Computed values

Within PBEsol, CdMg3O6Zn2 [P31m, no. 157] is found to have a second-order elastic constant C33 of 166.5 GPa, a second-order elastic constant C44 of 37.54 GPa, a VRH Poisson's ratio of 0.365, a longitudinal sound velocity vl (polycrystalline) of 6.208 km s⁻¹, a shear sound speed (polycrystalline) of 2.860 km s⁻¹ and a Debye temperature from elastic constants of 413.2 K. Within LDA, beta-AlLi is found to have a volume per atom of 15.3 Å^3/atom. CN4Si2 [Aea2, no. 41] was studied in PBE0@PBE, where its theoretical Eg equals 6.47 eV. Within r2SCAN, a nanosheet of PbSb2Te4 is found to have a ΔEf of -0.22 eV/atom. Hf3O8Zr [P-42m, no. 111] (-2.4% biaxial strain in the (001) plane) was studied in PET-MAD-S 1.6+D3(BJ) (machine-learned potential), where its volume per atom equals 10.7 Å^3/atom. Within SevenNet-0 (machine-learned potential), Al2TaTi [Pmmm, no. 47] (at 6 GPa) (remark: without LO-TO splitting) is found to have a maximum zone-center phonon frequency (no LO-TO splitting) of 321 cm-1. zircon-type LuO4P [I4_1/amd, no. 141] was studied in r2SCAN (remark: without LO-TO splitting), where its maximum zone-center phonon frequency (no LO-TO splitting) equals 1068 cm-1. In the lab, LuO4P (I41/amd) shows a highest zone-centre phonon of 1067 cm⁻¹ (295 K, micro-Raman). antiperovskite Ca3OPb was studied in PBEsol, where its ΔEf equals -1.63 eV/atom. Cu2PbGeO4 [P-3m1] (at 4 GPa) was studied in LDA, where its theoretical Eg equals 0.00 eV. GeSi4 [Cm, no. 8] (+1% biaxial strain in the (100) plane, other dimensions held) was studied in PBE0@PBE, where its theoretical smallest direct gap equals 2.160 eV. Within r2SCAN, As3PSn6 [R-3m, no. 166] (at 1 GPa) is found to have a theoretical Eg of 0.00 eV. C3Si3Ta5Ti [Cm, no. 8] (-2.25% biaxial strain in the (001) plane) was studied in PET-OMAD-S (machine-learned potential), where its strain energy per atom equals 14.48 meV/atom and its mean biaxial stress (tension positive) equals -7.088 GPa. Within PET-OMAD-S (machine-learned potential), GeSbSr [R3, no. 146] (remark: without LO-TO splitting) is found to have a maximum zone-center phonon frequency (no LO-TO splitting) of 221 cm-1. GeHfO4 [P321, no. 150] was studied in MACE-MPA-0 (machine-learned potential), where its ΔEf equals -2.58 eV/atom. Within PBEsol, AsBe2Na2Sb [P-6m2, no. 187] is found to have a Debye temperature from elastic constants of 345.1 K. Within SCAN, GaN5Sb4 [R3m, no. 160] is found to have a theoretical smallest direct gap of 0.577 eV. Bi3Tl5 [I4/mcm, no. 140] was studied in LDA, where its average DOS within approximately ±0.4 eV of the Fermi level equals 0.520 states/eV per atom. Cu4Na2S3 [C2/m, no. 12] was studied in HSE06, where its theoretical smallest direct gap equals 0.809 eV. Within rev-vdW-DF2, O6SSn3 [P2_1/m, no. 11] is found to have a density ρ of 5.186 g/cc, an average distance from each atom to its closest neighbor of 1.844 Å, a length of lattice vector a of 7.042 Å, a cell length b of 5.584 Å, a lattice constant c of 8.029 Å and a conventional unit cell angle β of 100.8 °. Experimentally, O6SSn3 (orthorhombic) has a density of 4.48 g/cm³. SrMg2CaH8 [P-3m1] was studied in PET-OMat-S (machine-learned potential) (remark: without LO-TO splitting), where its maximum zone-center phonon frequency (no LO-TO splitting) equals 1506 cm-1. O6PbSrZr2 [P4/mmm, no. 123] was studied in r2SCAN, where its density ρ equals 6.645 g/cc, its average distance from each atom to its closest neighbor equals 2.244 Å, its length of lattice vector a equals 4.152 Å and its average distance from the Zr site to its 6 nearest neighbors equals 2.077 Å. BiKLaO6Ta [P4mm, no. 99] was studied in HSEsol, where its theoretical Eg equals 2.80 eV. Within HSE06@PBE, a nanosheet of Hf2S3Se is found to have a theoretical smallest direct gap of 1.883 eV. Within revPBE, HfSe6TiZr [P3m1, no. 156] is found to have a theoretical Eg of 0.00 eV. Ga2SSe [P3m1, no. 156] (P3m1 order with 0% unlike pairs) was studied in MACE-MPA-0+D3(BJ) (machine-learned potential), where its energy relative to the P-6m2 ordering with 33% unlike pairs equals -2.265 meV/atom. O10P2SbTa [P4mm, no. 99] was studied in PBEsol, where its density ρ equals 4.104 g/cc, its average distance from each atom to its closest neighbor equals 1.746 Å, its length of lattice vector a equals 4.900 Å, its lattice constant c equals 8.841 Å and its average distance from the P site to its 5 nearest neighbors equals 1.719 Å. Within rSCAN, Be2MgP2 [P-3m1, no. 164] is found to have a theoretical smallest direct gap of 3.115 eV. Within PET-OMAD-S (machine-learned potential), GeSnTe2 [P4/mmm, no. 123] is found to have a second-order elastic constant C44 of 12.22 GPa, a VRH Poisson's ratio of 0.274, a longitudinal sound velocity vl (polycrystalline) of 3.541 km s⁻¹, a shear sound speed (polycrystalline) of 1.976 km s⁻¹ and a Debye temperature from elastic constants of 214.8 K. Within SCAN, O6PbSrTi2 [P4/mmm, no. 123] (on the lattice of SrPbHf2O6) is found to have a theoretical Eg of 1.94 eV. As measured, Pb0.5Sr0.5TiO3 (alloy) has an optical gap of 3.55 eV (film). cubic AlLaO3 (+1% uniaxial strain along [110]) was studied in PBE (remark: doubtful), where its hole conductivity effective mass (directional harmonic mean) equals 0.922 m0. Al2NiRu [P4/mmm, no. 123] (+3% biaxial strain in the (001) plane) was studied in PBEsol, where its volume per atom equals 13.0 Å^3/atom. Within r2SCAN, TiTa2Nb2Ru5 [P4/mmm] is found to have a volume per atom of 15.6 Å^3/atom.